DFT results

Crystal; Symmetry; System; experiment; Method; Remark; Result
Te4Ti2V; P-1; +1.6% isotropic strain within the (001) plane; -; DFT-r2SCAN; doubtful; "energy relative to the unstrained structure 3.609 meV per atom; average in-plane normal stress (+ tensile, − compressive) 1.428 GPa"
VCu3; Pm-3m; -; -; DFT-r2SCAN; -; magnetization M 0.8 μB per atom
BaH6MgSr; P3m1; -; -; PET-MAD-S 1.6 (machine-learned potential); -; "elastic modulus C44 40.05 GPa; ν (Hill average) 0.173; longitudinal sound velocity vl (polycrystalline) 5.130 km s⁻¹; polycrystalline shear wave velocity 3.224 km s⁻¹; Debye temperature from elastic constants 447.9 K"
Al2B6Cd; P6/mmm; -; -; SCAN; -; ΔEf 0.2 eV per atom
RbCdCO3F; P-6m2; on the lattice of KCdCO3F; unstrained RbCdCO3F (P-6m2): optical gap = 5.05 eV (powder, diffuse reflectance); HSE06@PBE; -; calculated Eg 3.7 eV
Hf4MoN4; I4/m; cell parameters taken from Hf4ZrN4; -; DFT-r2SCAN; -; "elastic modulus C33 521.6 GPa; elastic modulus C44 129.9 GPa; ν (Hill average) 0.238; longitudinal sound velocity vl (polycrystalline) 5.464 km s⁻¹; polycrystalline shear wave velocity 3.204 km s⁻¹; Debye temperature from elastic constants 450.0 K"
CdPbS2; P3m1; cell parameters taken from PbCdSe2; -; DFT-r2SCAN; -; calculated Eg 1.7 eV
zinc-blende CoN; -; +2% isotropic strain within the (110) plane; -; DFT-r2SCAN; -; average volume per atom 10 Å3/atom
Fe3Ir; Immm; -; -; DFT-PBEsol; -; "electronic DOS in a window of about ±0.2 eV centered on the Fermi energy 0.954 states/eV per atom; ⟨vF⟩ 3.182 10⁵ m/s; spin polarization P close to the Fermi level 4.47 %; largest local magnetic moment (spin contribution) 2.575 μB"
O7PbSn2Zr; P21/m; -; -; DFT-PBEsol; doubtful; electron effective mass 0.85 m_0
Cd4SeTe4Zn; I-4m2; -; -; DFT-HSE06; -; calculated direct band gap 1.588 eV
wurtzite InSb; -; -2.4% strain applied along the [0001] axis; -; DFT-r2SCAN; -; "energy relative to the unstrained structure 5.213 meV per atom; σ_uniaxial (tensile > 0) -1.978 GPa"
Ge2O7Pb2Zn; P-421m; -; -; mBJ; -; calculated direct band gap 3.744 eV
CuFOSr; P4/nmm; -; -; r²SCAN+D3(BJ); doubtful: the gap is so narrow that the bands may be inverted; reciprocal of the direction-averaged inverse hole effective mass 4.854 m_0
C7H5FO2; P21; -; -; rVV10; -; average volume per atom 10 Å3/atom
RhCu7; Fm-3m; +2% biaxial strain in the (001) plane; -; DFT (LDA); -; calculated Eg 0.0 eV